Formula & Symmetry & lab value & Theory & Volume per atom [Å³/atom] \\
\hline
Mn2VO3(PO4) & Cm & - & r²SCAN+U & 12 \\
Ti2VMo2 & I4/mmm & - & r2SCAN & 16 \\
orthorhombic zinc silicon nitride & - & - & HSE06 & 10 \\
Y$_4$BSe$_3$ & Cmmm, #65 & - & r2SCAN & 23 \\
CdC2S2O6F6 & R-3 & - & HSE06+D3 & 14 \\
Cu2ZnSiSe3S & Cm & - & r²SCAN+rVV10 & 20 \\
Ag16GaAl15Te8Se24 & P1 & - & HSEsol & 25 \\
Li$_2$B$_2$Se$_5$ & C2/c, #15 & volume 18.25 Å³/atom (diffraction) & r²SCAN+rVV10 & 18 \\
Rb$_2$SiAs$_2$ & Ibam, #72 & - & HSE06 & 33 \\
BaGdCuSe3 & Cmcm & volume 25.84 Å³/atom (153 K, diffraction) & r²SCAN+rVV10 & 26 \\
Na4Ge2Te5 & P-1 & volume 31.18 Å³/atom (diffraction) & r2SCAN & 31 \\
gray As & R-3m & volume 21.30 Å³/atom (4 K, diffraction) & optB86b-vdW & 22 \\